First-principles data

Task: estimate the r2SCAN+rVV10 result for In2PAs (Pmn21) (+0.5% uniaxial strain along [100]).
Answer: theoretical smallest direct gap 0.322 eV

Task: estimate the r2SCAN0+D4 result for Li2N2S3O3 (C2, #5) (-1% strain applied along the [100] axis).
Answer: theoretical smallest direct gap 2.662 eV

Task: estimate the HSE06@PBE result for ZnPtF6 (R-3, #148) (uniaxially strained by +1% along [11-20], zero transverse strain).
Answer: theoretical smallest direct gap 4.308 eV

Task: estimate the HSE06@PBE result for CaCdHg6S8 (P-42m) (at 4 GPa).
Answer: theoretical smallest direct gap 1.149 eV

Task: estimate the HSE06@PBE result for Mg5ZnO6 (Cmmm, #65).
Answer: theoretical smallest direct gap 5.613 eV

Task: estimate the GW (G0W0 from LDA) result for B1 RbCl.
Answer: theoretical smallest direct gap 7.748 eV
Experiment gives it a band gap of 8.3 eV.

Task: estimate the TPSS result for GaB3N3P (P3m1, #156).
Answer: theoretical smallest direct gap 0.855 eV

Q: What does HSE06@PBE give for Li2TaNbO6 (R3, #146) (+1.6% strain applied along the [11-20] axis)?
A: The theoretical smallest direct gap is 5.441 eV.

Task: estimate the GW (G0W0 from PBE) result for MgZnGe2O6 (R3, #146) (+2% (0001) biaxial strain).
Answer: theoretical smallest direct gap 4.732 eV

Q: What does GFN1-xTB (tight binding) give for ordered MoS1.25Se0.75 (Pm, #6) (-0.8% (001) biaxial strain) (remark: doubtful: it relaxed to a cell whose proportions differ from the given one's by over 8%)?
A: The theoretical smallest direct gap is 1.192 eV.

Q: What does PBE give for Ga3Al4P2As5 (Cm, #8) (-1% (010) biaxial strain)?
A: The theoretical smallest direct gap is 1.596 eV.

Task: estimate the HSE06@PBE result for ordered Mg0.625Cd0.375S (P222, #16) (-1% strain applied along the [100] axis).
Answer: theoretical smallest direct gap 3.428 eV

Q: What does PBEsol give for Pb2ZrTiO6 (Pmm2, #25) (+1% (010) biaxial strain)?
A: The theoretical smallest direct gap is 2.350 eV.

Q: What does PBEsol give for α-CsPbBr3?
A: The theoretical smallest direct gap is 1.771 eV.

Task: estimate the PBE result for HfSiO4 (Pc, #7).
Answer: theoretical smallest direct gap 4.179 eV

Q: What does PBE give for anatase HfO2 (I41/amd)?
A: The theoretical smallest direct gap is 4.657 eV.
Experimentally, HfO2 (phase not stated) has a smallest direct gap of 5.9 eV.

Task: estimate the PBE+D3(BJ) result for SnGeSi6O16 (C2, #5) (biaxially strained by +2% in the (010) plane, cell otherwise fixed).
Answer: theoretical smallest direct gap 3.962 eV

Task: estimate the HSE06@PBE result for Al2B2N3P (P3m1, #156).
Answer: theoretical smallest direct gap 2.223 eV

Q: What does PBE give for In2AlN3 (R3, #146)?
A: The theoretical smallest direct gap is 0.571 eV.

Task: estimate the HSE06 result for SnGeSi14 (P-42m).
Answer: theoretical smallest direct gap 0.884 eV

Task: estimate the PBE0@PBE result for GaAl4P3As2 (Imm2, #44) (+3% (001) biaxial strain).
Answer: theoretical smallest direct gap 2.793 eV

Task: estimate the GW (G0W0 from PBEsol) result for TlSe-type TlInS2 (+3% [001]/[100] shear strain).
Answer: theoretical smallest direct gap 1.641 eV
Experiment gives unstrained TlInS2 (monoclinic layered, C2/c) a smallest direct gap of 2.28 eV (300 K, optical measurements).

Q: What does r2SCAN+D3(BJ) give for In4SeS3 (P1) (-1.5% biaxial strain in the (001) plane)?
A: The theoretical smallest direct gap is 1.906 eV.

Task: estimate the PBEsol result for weberite-type Y3TaO7 (C2221, #20).
Answer: theoretical smallest direct gap 3.754 eV

Q: What does LDA give for AgNO2 (Imm2, #44) (uniaxially strained by +2.4% along [100], zero transverse strain)?
A: The theoretical smallest direct gap is 1.371 eV.

Q: What does PBEsol give for KLaHfZrO6 (F-43m, #216)?
A: The theoretical smallest direct gap is 2.740 eV.

Q: What does PBE0@PBE give for Na4PtPdF12 (R-3m, #166)?
A: The theoretical smallest direct gap is 4.469 eV.

Task: estimate the PBE+D3 result for Al4P2AsSb (Cm, #8).
Answer: theoretical smallest direct gap 0.934 eV

Q: What does PBE0@PBE give for ordered InSe0.75S0.25 (P3m1, #156) (+2.25% [11-20]/[0001] shear strain)?
A: The theoretical smallest direct gap is 1.836 eV.

Task: estimate the LDA result for ordered AlSe0.5S0.5 (P-6m2, #187) (biaxially strained by -2.25% in the (0001) plane, cell otherwise fixed).
Answer: theoretical smallest direct gap 2.272 eV

Q: What does HSE03 give for AlN (uniaxially strained by +2% along [0001], zero transverse strain)?
A: The theoretical smallest direct gap is 5.194 eV.
In experiments on unstrained AlN (hexagonal, P63mc), the band gap is 6.28 eV (0 K).

Q: What does HSE06 give for BaPbZr2O6 (P4/mmm, #123)?
A: The theoretical smallest direct gap is 4.747 eV.